{"compound": "ordered Ge0.375Si0.625", "space_group": "Cm", "method": "HSE06@PBE", "theoretical electronic band gap [eV]": 1.07}
{"compound": "zinc selenogallate", "space_group": "I-4", "system": "keeping the CdGa2Se4 lattice", "method": "HSE06@PBE", "theoretical electronic band gap [eV]": 2.03, "observed": "unstrained ZnGa2Se4 (I-4): band gap = 2.47 eV (powder, 295 K, diffuse reflectance)"}
{"compound": "Ni8CO", "space_group": "P4/mmm", "system": "spin-restricted", "method": "GGA-PBEsol", "theoretical electronic band gap [eV]": 0.00}
{"compound": "Ca2CuFeO4", "space_group": "P4/mmm", "method": "HSE", "theoretical electronic band gap [eV]": 0.00}
{"compound": "ordered CuIn0.5Ga0.5Se2", "space_group": "I-4", "system": "biaxial ε∥ = -3%, (001) plane", "method": "GGA-PBEsol", "theoretical electronic band gap [eV]": 0.00}
{"compound": "β-tritin tetranitride", "space_group": "P63/m", "system": "+2% [0001] uniaxial strain", "method": "GGA-PBEsol", "remark": "doubtful: the gap is so narrow that the bands may be crossed or inverted", "theoretical electronic band gap [eV]": 0.07, "observed": "unstrained Sn3N4 (γ, spinel, Fd-3m): band gap = 1.55 eV"}
{"compound": "ZrTiSi4", "space_group": "F222", "system": "+1.6% uniaxial strain along [010], other dimensions held", "method": "GGA-PBE", "theoretical electronic band gap [eV]": 0.00}
{"compound": "In2SeS", "space_group": "P3m1", "system": "P3m1 order with 17% unlike pairs", "method": "HSE06@PBE", "theoretical electronic band gap [eV]": 1.12}